Ga5AlP2As4 (space group Pmm2, no. 25), neutral Al on the Ga site (Al_Ga) (site 4 of 5), supercell of 24 atoms by DD-r2SCANH → computed largest spacing between adjacent energy levels near the Fermi level 2.059 eV, computed electronic gap between occupied and empty levels 2.059 eV
BaLaNiRuO6 (space group I-4, no. 82), Cr atom occupying a Ru lattice site (Cr_Ru), 1 of 4 replaced by r2SCAN0 (remark: doubtful) → computed largest spacing between adjacent energy levels near the Fermi level 2.813 eV
ScAlN2 (space group Pm, no. 6) by DD-r2SCANH → computed largest spacing between adjacent energy levels near the Fermi level 4.975 eV, computed electronic gap between occupied and empty levels 4.975 eV
Y3CuO6 (space group P-1, no. 2), Sc atom occupying an Y lattice site (Sc_Y) (6-fold site), 1 of 9 replaced by PBEsol → computed largest spacing between adjacent energy levels near the Fermi level 2.805 eV, computed electronic gap between occupied and empty levels 0.797 eV
Ga2Al4P3As3 (space group Cm, no. 8), N atom occupying a P lattice site (N_P) (site 3 of 3), 1 of 6 replaced by r2SCAN+D3(BJ)-ATM → computed largest spacing between adjacent energy levels near the Fermi level 0.579 eV, computed electronic gap between occupied and empty levels 0.579 eV
stannite-type Cu2CdSiTe4, Ag atom occupying a Cd lattice site (Ag_Cd), 1 of 4 replaced by r2SCAN → computed largest spacing between adjacent energy levels near the Fermi level 0.749 eV, computed electronic gap between occupied and empty levels 0.000 eV
Bi2Sb2STe5 (space group Cm, no. 8) by HLE17 → computed largest spacing between adjacent energy levels near the Fermi level 0.660 eV, computed electronic gap between occupied and empty levels 0.660 eV
ScAuO3 (space group Cmmm, no. 65) by DD-r2SCANH → computed largest spacing between adjacent energy levels near the Fermi level 2.346 eV, computed electronic gap between occupied and empty levels 2.346 eV
InGa2Al5N8 (space group P3m1, no. 156), neutral Ga on the In site (Ga_In), supercell of 64 atoms by PBEsol+D3 → computed largest spacing between adjacent energy levels near the Fermi level 1.973 eV, computed electronic gap between occupied and empty levels 1.973 eV
Ca2CdAs2 (space group Cmc21, no. 36), neutral Ca-site vacancy (V_Ca) (5-fold site), supercell of 30 atoms by r2SCAN → computed largest spacing between adjacent energy levels near the Fermi level 1.382 eV, computed electronic gap between occupied and empty levels 0.000 eV [expt.: undoped Ca2CdAs2 (Cmc21): band gap = 1.0 eV (UV/vis absorption)]
InGaAl3Sb5 (space group P1) by DD-r2SCANH → computed largest spacing between adjacent energy levels near the Fermi level 1.356 eV, computed electronic gap between occupied and empty levels 1.356 eV
Hg2ZnTe3 (space group P3m1), Sb substituting for Hg (site 1 of 2), 1 in 8 by HSE06 → computed largest spacing between adjacent energy levels near the Fermi level 0.502 eV, computed electronic gap between occupied and empty levels 0.000 eV
Sr6Ca11LuAs12 (space group P31m, no. 157) by r2SCAN → computed largest spacing between adjacent energy levels near the Fermi level 1.934 eV, computed electronic gap between occupied and empty levels 0.000 eV
Mg2Zn5O7 (space group Cm) by HSE06 → computed largest spacing between adjacent energy levels near the Fermi level 3.026 eV, computed electronic gap between occupied and empty levels 3.026 eV
Ba3Mg2Cu2Sb4 (space group P-3m1, no. 164) by MS-B86bl → computed largest spacing between adjacent energy levels near the Fermi level 0.247 eV, computed electronic gap between occupied and empty levels 0.247 eV
pyrite-type SiN2 by HSE06 → computed largest spacing between adjacent energy levels near the Fermi level 6.889 eV, computed electronic gap between occupied and empty levels 6.889 eV